Simulation summary

Formula; Symmetry; Case; Theory; Remark; Computed electronic band gap [eV]; experimental value
Cu2ZnBr4; P-42m; at 1.5 GPa; hybrid DFT (HSE06); -; 2.81; -
CdZn4S2Te3; R3m; +0.8% (10-10) biaxial strain; hybrid DFT (HSE06); -; 1.26; -
tungsten platinum sulfide (WPt2S6); C2/m; -; DFT (r2SCAN); -; 0.00; -
tetragonal InTe; -; -; DFT (r2SCAN); -; 0.19; band gap 0.22 eV (polycrystal, optical absorption)
In3PAs2; Imm2; -; mBJ; -; 0.85; In3PAs2 (alloy, F-43m): band gap 0.7 eV (0 K, transmission edge and photoluminescence)
CdZnS2; P-4m2; +1.6% uniaxial strain along [001], other dimensions held; DFT-PBEsol; -; 1.29; -
Cd2SnSiAs4; I-4; -; revM11; -; 4.51; -
LuAuSi; P63mc; on the lattice of LaAuSi; HISS+SOC; doubtful; 0.00; -
HfS2BrCl; P1; -; HLE17; -; 1.92; -
layered hexagonal MgMoN2; -; under biaxial strain of -4.5% in the (10-10) plane, other dimensions fixed; AM05; -; 0.77; -
Rb2SeCl6; Fm-3m; -; DFT-PBEsol; -; 2.44; -
BeZn2Se2Te; P3m1; -; LAK; -; 2.09; -